According to LDA, C14H14N4O4 [P-1] (external pressure of 1 GPa) has a computed band gap of 1.43 eV.

According to PBEsol, Nb5CrMn4 [P4/mmm] (-3% (001) biaxial strain) has a strain normal to the (001) plane of 2.117 %.

According to PBEsol, Mn2Co3Zn [P-3m1] has a density of states within about 0.4 eV of the Fermi level of 1.004 states/eV per atom, a spin polarisation near the Fermi level of 55.28 % and a largest spin moment on one atom of 2.519 μB.

According to PBEsol, PdSn3 [Cmce] (+2% (100) biaxial strain) has a volume of 22.9 Å³/atom. In the lab, unstrained PdSn3 (Cmce) shows a volume of 22.60 Å³/atom (diffraction).

At the r2SCAN level, CrPt2Cd [P4/mmm] shows a net moment of 0.00 μB/atom.

At the PBEsol level, Ac2SeH4 [R-3m] shows a bulk modulus of 67 GPa.

At the PET-OMat-S (machine-learned potential) level, In2Ga2PSb3 [P3m1] shows a lowest optical phonon at the zone centre (negative if imaginary) of 24.37 cm⁻¹.

According to vdW-DF-C09, Hg2Sn2TeSSe2 [Cm] has a density of states within about 0.2 eV of the Fermi level of 0.192 states/eV per atom.

At the PET-OMat-S (machine-learned potential) level, W2VCo2Si4 [P3m1] shows a volume of 14.7 Å³/atom.

At the BEEF-vdW level, Pb5Zn2Se2Te5 [R3m] (remark: doubtful: it includes the strain energy of another functional's geometry) shows an energy of formation of -0.37 eV/atom.

At the r2SCAN level, PbZn3S3Te [R3m] shows an energy of formation of -0.69 eV/atom.

At the MACE-MPA-0 (machine-learned potential) level, TiIrGe [P-62m] (remark: without LO-TO splitting) shows a top optical phonon of 257 cm-1.